Calculated properties

At the SCAN+rVV10 level, Tl2MnCl5Br (I4mm) (on the lattice of Cs2MnCl5Br) shows a magnetization M of 0.3 μB per atom.
According to GGA-PBEsol, PtNi$_{2}$Co$_{3}$ (P4/mmm, No. 123) has a magnetization M of 1.1 μB per atom.
At the GGA-PBEsol level, NiZn$_{2}$Si (I4/mmm, No. 139) (cell parameters taken from NiCu$_{2}$Si) shows a magnetization M of 0.0 μB per atom.
According to SCAN, Ni4N (Pm-3m) (+2.4% biaxial strain in the (001) plane, other dimensions held) (remark: doubtful: the cells may be in different spin or electronic states, so their differences needn't come from the stated change) has a magnetization M of 0.4 μB per atom.
At the MVS level, CsCl-type CoSi (Pm-3m, No. 221) (-0.75% (001) biaxial strain) shows a magnetization M of 0.4 μB per atom.
At the DFT-LDA level, NiSc$_{2}$S$_{4}$ (C2/m, No. 12) (remark: not the ground state) shows a magnetization M of 0.0 μB per atom.
At the HISS level, Co$_{3}$N (P6$_{3}$22, No. 182) (-2.25% (11-20) biaxial strain) (remark: doubtful: the cell isn't fully relaxed) shows a magnetization M of 1.5 μB per atom.
According to HSE06 hybrid DFT, MnCoRhSn (Pmmm, No. 47) (remark: doubtful: it relaxed to a cell whose proportions differ from the given one's by over 8%) has a magnetization M of 1.5 μB per atom. Experiment gives MnCoRhSn (F-43m) a saturation moment per atom of 1.208 μB (5 K, SQUID magnetometry).
According to DFT-LDA, Fe2Co4AlGaC2 (I4/mmm) has a magnetization M of 0.2 μB per atom.
At the HSE06 hybrid DFT level, Fe$_{2}$CoPd$_{3}$ (P2/m, No. 10) shows a magnetization M of 1.7 μB per atom.
At the GGA-PBEsol level, MnNi$_{2}$SnN (P4/mmm, No. 123) shows a magnetization M of 0.4 μB per atom.
According to GGA-PBEsol, VCrO2 (R-3m) (remark: not the ground state) has a magnetization M of 0.8 μB per atom.
At the SCAN+rVV10 level, RuCo$_{2}$Ni$_{2}$ (R-3m, No. 166) (+1.6% (0001) biaxial strain) shows a magnetization M of 1.0 μB per atom.
According to r2SCAN+SOC, MnIrPtAu (Pmmm, No. 47) (remark: not the ground state) has a magnetization M of 1.1 μB per atom.
According to GGA-PBEsol, CrLi$_{8}$ (I4/mmm, No. 139) (cell parameters taken from CrAu$_{8}$) has a magnetization M of 0.5 μB per atom.
According to GGA-PBEsol, L12 Mn3Ge (Pm-3m) (-2% biaxial strain in the (001) plane) has a magnetization M of 1.2 μB per atom. In the lab, unstrained Mn3Ge (D0_22, I4/mmm) shows a saturation moment per atom of 0.23 μB (298 K, composition Mn3.4Ge).